Within r²SCAN shifted to the HSE06 gap, Li3AsSe4 (Pmn2_1, No. 31) is found to have a long-wavelength limit of the optical refractive index n∞ of 2.26, an optical dielectric constant of 5.12, a refractive index at 589 nm of 2.45, a double refraction at long wavelengths of 0.036, a birefringence at 589 nm of 0.057 and a photon energy hν at the 1 per micron onset of direct absorption of 2.67 eV.
Rb3BiBr6 (Pnma) was studied in r²SCAN+rVV10, where its mean Bader effective charge QB of Rb equals 0.86 e, its mean Bader effective charge QB of Bi equals 1.52 e and its mean Bader effective charge QB of Br equals -0.68 e.
Within r2SCAN, Nb2Pd8Pt (C2/m, No. 12) is found to have an electronic density of states N(EF) with SO coupling of 0.64 per eV per atom.
Within r²SCAN+rVV10, RaLaCl4 (C2/c, No. 15) is found to have an ε″ (interband, 3 eV) of 0.62 and an ε″ (interband, 5 eV) of 0.16.
Within r2SCAN, YWN3 (Ama2, No. 40) is found to have a ΔE(VB1–VB2) of 0.36 eV.
Within HSE06, LaSeF (P63/mmc) is found to have a calculated minimum vertical gap between the valence and conduction bands of 2.62 eV, a calculated E_gap with SO coupling of 2.47 eV and a calculated SOC-corrected minimum direct gap of 2.47 eV. When it is measured, the band gap is 2.81 eV (powder, diffuse reflectance).
Within r2SCAN, ScAl2Sn (I4/mmm, No. 139) is found to have an electronic density of states at the Fermi level N(EF) of 0.31 per eV per atom.
bcc Mo was studied in r2SCAN, where its shear modulus of elasticity equals 127 GPa, its Young's modulus (Y) equals 330 GPa, its Poisson ratio (ν) equals 0.30, its density ρ equals 10.2 g/cm³, its K equals 274 GPa and its universal elastic anisotropy (AU) equals 0.25. As measured, Mo (Im-3m) has a shear modulus of 122 GPa (bcc), a Young's modulus of 324 GPa (wire), a Poisson's ratio of 0.31 (polycrystal, arc-cast), a density of 10.22 g/cm³ (bcc, 293 K) and a bulk modulus of 272.5 GPa (298 K, isothermal).